Computed values

| Formula | Symmetry | Case | Theory | Volume [Å³/atom] | experiment |
|---|---|---|---|---|---|
| F6InNaSn | P312 | - | WC | 17.9 | - |
| Al6C6CaMg2 | P-31m | - | DFT-PBEsol | 12.0 | - |
| Br4K2Pd | I4/mmm | - | DFT-r2SCAN | 34.1 | Br4K2Pd (P4/mmm): volume = 33.79 Å³/atom (diffraction) |
| YScB4 | P6/mmm | - | OFR2 | 11.0 | - |
| InGaAl2N4 | Pmm2 | - | GAM | 12.3 | - |
| β-Mg2O7V2 | - | biaxial ε∥ = -1%, (010) plane | DFT-r2SCAN | 11.9 | unstrained Mg2O7V2 (P-1): volume = 12.13 Å³/atom (diffraction) |
| HgSTe4Zn4 | R3m | +1% [1-100] uniaxial strain | DFT-r2SCAN | 28.1 | - |
| AsBaBe2P | I4mm | - | PBEsol+D3(BJ) | 17.7 | - |